According to r2SCANh, Ac$_{2}$SeF$_{4}$ in No. 99 has a theoretical band gap E$_{g}$ of 3.56 eV. At the r²SCAN level, CsZn4P3 (cesium zinc phosphide) in R-3m shows an ε$_{elec}$ from r2SCAN of 9.28. According to r²SCAN, Li$_{4}$BeN$_{2}$ in No. 71 has a mean atomic volume of 11.5 Å3/atom. According to r2SCAN+U, CsCuMnF$_{6}$ in No. 2 has a calculated density of 4.32 g/cm³ and an E$_{hull}$ (compound itself excluded from the hull) of -9 meV/atom. According to r2SCAN+U, CsCuVF$_{6}$ in No. 15 has a calculated density of 4.27 g/cm³ and an E$_{hull}$ (compound itself excluded from the hull) of -14 meV/atom. According to r2SCAN+rVV10, Cs$_{3}$NaPb$_{7}$O$_{16}$ in No. 63 has an enthalpy of formation of -1.19 eV atom⁻¹. According to r²SCAN, NaCuPd$_{2}$O$_{4}$ in No. 131 has a mean atomic volume of 10.9 Å3/atom. According to r²SCAN, TaMn$_{2}$ Laves phase has a calculated density of 11.30 g/cm³, an E$_{hull}$ (compound itself excluded from the hull) of -8 meV/atom, a cohesive energy of 4.90 eV atom⁻¹ and an electronic density of states at the Fermi level N(E$_{F}$) of 0.78 per eV per atom. At the r²SCAN level, KCu(CO$_{3}$)F in No. 26 shows a theoretical band gap E$_{g}$ of 1.16 eV. According to r2SCAN+rVV10, TlBa$_{2}$GdTe$_{4}$ in No. 42 has a mean atomic volume of 39.2 Å3/atom. According to r²SCAN, FeS (ferrous sulfide) in No. 62 has a largest local moment of 3.13 μB, a μ_0M_s of 0.00 T, a modulus of the electron spin polarization P(E$_{F}$) of 0.0 % and a FM stabilisation energy against the most favourable competing order of -195 meV per magnetic atom. As measured, FeS (hexagonal) has an ordered moment of 4 μB (for Fe, neutron diffraction). At the r2SCAN+U level, Li$_{4}$Ti$_{3}$O$_{8}$ in No. 5 shows a magnetic moment per atom of 0.00 μ_B/atom. At the r²SCAN level, GdSc$_{2}$GaAl in No. 102 shows an enthalpy of formation of -0.46 eV atom⁻¹. According to GGA-PBE, KCr$_{2}$Cl$_{5}$ in No. 123 has a magnetic moment per atom of 0.00 μ_B/atom. According to GGA-PBE, RbAu in I41md has a mean atomic volume of 44.1 Å3/atom. Experiment gives RbAu (Pm-3m) a volume of 34.64 Å³/atom (diffraction). According to r2SCAN+U+rVV10, Cs$_{2}$MnCl$_{4}$F$_{2}$ in No. 139 has a largest local moment of 2.68 μB, a μ_0M_s of 0.00 T and a FM stabilisation energy against the most favourable competing order of -3 meV per magnetic atom. At the r²SCAN level, Mo6Ir in R-3 shows a theoretical band gap E$_{g}$ of 0.00 eV. At the r²SCAN level, Sr$_{2}$Au$_{5}$Cd$_{12}$ in No. 166 shows a calculated density of 9.91 g/cm³, an E$_{hull}$ (compound itself excluded from the hull) of 40 meV/atom, a cohesive energy of 2.05 eV atom⁻¹ and an electronic density of states at the Fermi level N(E$_{F}$) of 0.32 per eV per atom. According to r²SCAN, OsN$_{2}$F$_{4}$ in No. 12 has a calculated density of 4.28 g/cm³, an E$_{hull}$ (compound itself excluded from the hull) of 90 meV/atom and a cohesive energy of 4.27 eV atom⁻¹. At the r²SCAN level, CuAuSn in No. 139 shows a calculated density of 11.62 g/cm³, an E$_{hull}$ (compound itself excluded from the hull) of 24 meV/atom, a cohesive energy of 3.59 eV atom⁻¹ and an electronic density of states at the Fermi level N(E$_{F}$) of 0.29 per eV per atom. According to r2SCAN+rVV10, HfGeS$_{3}$ in No. 11 has a mean atomic volume of 22.3 Å3/atom. According to r2SCAN+U, Fe$_{4}$NbO$_{8}$ in No. 9 has a theoretical band gap E$_{g}$ of 0.90 eV. At the r²SCAN level, MnRhAs in No. 189 shows a magnetic moment per atom of 0.00 μ_B/atom. At the r²SCAN level, double perovskite strontium aluminum tantalate shows an ε$_{elec}$ from r2SCAN of 4.02. According to r²SCAN, BaCaGe in No. 62 has a mean atomic volume of 33.3 Å3/atom. At the r2SCAN+rVV10 level, UVO$_{5}$ in No. 17 shows a calculated density of 6.70 g/cm³, an E$_{hull}$ (compound itself excluded from the hull) of -18 meV/atom and a cohesive energy of 6.64 eV atom⁻¹. In the lab, UVO5 (Pbcm) shows a density of 6.71 g/cm³ (single crystal, X-ray diffraction). According to HSE06+D3, LiAuS in No. 67 has an enthalpy of formation of -0.78 eV atom⁻¹. At the r²SCAN level, BaFe2O4 in Cmc21 shows a magnetic moment per atom of 0.00 μ_B/atom. At the r2SCAN+rVV10 level, CaCrF$_{5}$ in No. 15 shows a largest local moment of 2.35 μB, a μ_0M_s of 0.00 T and a FM stabilisation energy against the most favourable competing order of -3 meV per magnetic atom. At the GGA-PBE level, Cs$_{2}$TlBr$_{3}$ in No. 12 shows a magnetic moment per atom of 0.00 μ_B/atom. According to r²SCAN, La$_{2}$CeO$_{5}$ in No. 15 has a magnetic moment per atom of 0.00 μ_B/atom. At the r²SCAN level, Yb$_{2}$NiGa in No. 38 shows an enthalpy of formation of -0.43 eV atom⁻¹.